Computed values

Pt5Cu (C2/m), (110) surface, 8.0 Å film by PBEsol => average DOS within approximately ±0.2 eV of the Fermi level 1.453 states/eV per atom
TiVO4 (Pmma, orthorhombic), (110) slab, slab thickness = 5.3 Å by HSE06 => valence band maximum below the vacuum level 5.95 eV
Hf5TiSi6 (C2) by PBEsol+DMFT => theoretical band gap 0.00 eV
orthorhombic indium(II) sulfide, palladium substituting for sulfur, on 1 of 16 sublattice sites by PBEsol => theoretical maximum gap around the Fermi energy 0.781 eV, theoretical HOMO-LUMO gap 0.781 eV [experiment: undoped InS (orthorhombic, Pnnm): band gap = 2.11 eV (single crystal, 10 K, optical absorption)]
La2WO6 (Pmn2_1, orthorhombic), (100) slab, slab thickness = 11.0 Å by r2SCAN => theoretical band gap 3.27 eV
CaMnCl6, neutral Ca vacancy in a sheet, 32-atom cell by PBEsol => total spin magnetic moment of the cell 14 μB, largest local magnetic moment (spin contribution) 2.779 μB
SrFe2NAs (Cmcm) by PBEsol => cell volume per atom 13.8 A^3/atom
beta-YPS, zinc substituting for silicon, on 1 of 6 sublattice sites by r2SCAN+D3(BJ) => ΔE_sub 9.78 eV
B2 PdAl (Pm-3m), Hf substituting for Pd, 12.5% Hf by r2SCAN (remark: doubtful: the k-mesh, or the interpolation on it, may be too coarse) => mean distance between the dopant and its 8 nearest neighbours 2.763 Å
Fe4GaAl3 (Pmmm), Ni substituting for Fe (next to 6 Al and 2 Ga), 1 in 16 by PBEsol => length of lattice vector a 2.854 Å, cell length b 4.018 Å, lattice constant c 8.043 Å, mean distance between the dopant and its 8 nearest neighbours 2.481 Å, relative change in mean atomic volume -0.079 %
Ta5Nb3C4 (Cm), neutral C vacancy (next to 3 Nb and 3 Ta), 36-atom cell by r2SCAN => average DOS within approximately ±0.4 eV of the Fermi level 0.382 states/eV per atom
stannite MgCu2SnSe4, neutral missing tin atom, 32-atom supercell, referenced to the pure elements by PBEsol (remark: doubtful) => energy of formation 3.25 eV
YZnNiGe2 (I-4m2, tetragonal), (100) slab, slab thickness = 6.0 Å by LDA (remark: doubtful) => average DOS within approximately ±0.2 eV of the Fermi level 0.576 states/eV per atom
Al3B2As5 (R3m, rhombohedral), (11-20) slab, slab thickness = 5.6 Å by PBEsol (remark: doubtful: the cell isn't fully relaxed) => electron affinity χ 4.33 eV
Rh3Cu (I4/mmm, tetragonal), nickel substituting for copper, on 1 of 8 sublattice sites by HSE06 => ΔE_sub 0.32 eV
ZrPtPd2 (P4/mmm, tetragonal) by r2SCAN => length of lattice vector a 3.985 Å, lattice constant c 4.058 Å, D_calc 12.87 g/cc, ⟨d_NN⟩ 2.817 Å, mean interatomic distance between zirconium and its 12 nearest neighbouring atoms 2.835 Å
TiRh8 (I4/mmm, tetragonal), (110) slab, slab thickness = 11.4 Å by N12 => E_vac − E_F 4.56 eV
ScBiS2, slab model of the (010) surface, film thickness ca. 7 Å, Miller–Bravais indices {11-20} in the underlying hexagonal lattice by HSE06 (remark: doubtful) => theoretical band gap 0.45 eV
Sr2AuN (R-3m), (11-20) surface, 3.8 Å film by HSE06 => valence band maximum below the vacuum level 3.10 eV
TiRu2Si (Fm-3m, cubic), (110) slab, slab thickness = 14.7 Å by PET-MAD-S 1.6 (machine-learned potential) => surface energy 2.73 J/m2
La2ZnTiO6 (P21/c), (010) surface, 11.2 Å film by r2SCAN => surface energy 1.15 J/m2
Ta2Nb3Ge (Cmmm, orthorhombic) by PET-OMat-S (machine-learned potential) => K_0 171 GPa
YScSi (I4/mmm), (100) surface, 8.3 Å film by r2SCAN => average DOS within approximately ±0.2 eV of the Fermi level 1.284 states/eV per atom
Mg2PN3 (Cmc2_1, orthorhombic), bismuth substituting for phosphorus, on 1 of 8 sublattice sites by r2SCAN (remark: doubtful) => ΔE_sub 7.12 eV